First-principles data

PBEsol run on Zr2IrCo3 (R-3m) finished: compression modulus = 225 GPa
PBEsol run on Al4Sb3As (Pm-3m) finished: compression modulus = 72 GPa
r²SCAN run on Sc4As3Se (Pm-3m) finished: compression modulus = 93 GPa
PET-OMAD-S (machine-learned potential) run on hcp barium (P63/mmc), relaxed from Cmcm finished: compression modulus = 7 GPa [observed: Ba (bcc, Im-3m): bulk modulus = 10.3 GPa]
PBEsol run on ScPd2Mg2 (P-3m1) finished: compression modulus = 83 GPa
SevenNet-0 (machine-learned potential) run on AgInGa4TeS3Se4 (Cm) finished: compression modulus = 31 GPa
PET-MAD-S 1.6 (machine-learned potential) run on LaScPtSi2 (lanthanum scandium platinum silicide) (I-4m2) finished: compression modulus = 95 GPa
rVV10 run on ZrSn2S4Se2 (P3m1) finished: compression modulus = 36 GPa
PET-OMat-S (machine-learned potential) run on Ti2Ag4S2Te3Se (P1) finished: compression modulus = 39 GPa
PBEsol run on GaIn3Ge4O14 (R-3m) finished: compression modulus = 214 GPa
MACE-MPA-0 (machine-learned potential) run on Ir3PtRh4 intermetallic (R-3m) finished: compression modulus = 337 GPa
PBEsol run on Ba2ReH7 (barium rhenium hydride) (Cm) finished: compression modulus = 39 GPa
PET-MAD-S 1.6 (machine-learned potential) run on Ba3PtO4 (barium platinum oxide) (I4/mmm) finished: compression modulus = 92 GPa
PBEsol run on Cd2ScBiO6 (cadmium scandium bismuth oxide) (R3) finished: compression modulus = 148 GPa
PBEsol run on MgSnF6 (magnesium hexafluorostannate) (Fm-3m) finished: compression modulus = 76 GPa
PET-OMAD-S (machine-learned potential) run on Nb3Pd intermetallic (Pm-3n) finished: compression modulus = 177 GPa
HSE06 run on NbRhNi intermetallic (P63/mmc) finished: compression modulus = 253 GPa
PBEsol run on CrMn2Ni intermetallic (Fm-3m) (remark: doubtful) finished: compression modulus = 180 GPa
SevenNet-l3i5 (machine-learned potential) run on Ta2WNi (P4/mmm) finished: compression modulus = 225 GPa
MACE-MPA-0 (machine-learned potential) run on Ga2CuIr2CoTi2 (P-4m2) finished: compression modulus = 197 GPa
PBEsol run on ScAgTe2 (scandium silver telluride) (P-421m) finished: compression modulus = 54 GPa
PBEsol run on Ni2CuPb intermetallic (I4/mmm) finished: compression modulus = 154 GPa
r²SCAN run on fluorite-type CuAl2 (Fm-3m) finished: compression modulus = 106 GPa [observed: CuAl2 (I4/mcm): bulk modulus = 113.4 GPa (4.2 K, ultrasonic pulse-echo)]
PET-OMat-S (machine-learned potential) run on Zr2AuAl3 intermetallic (R-3m) finished: compression modulus = 119 GPa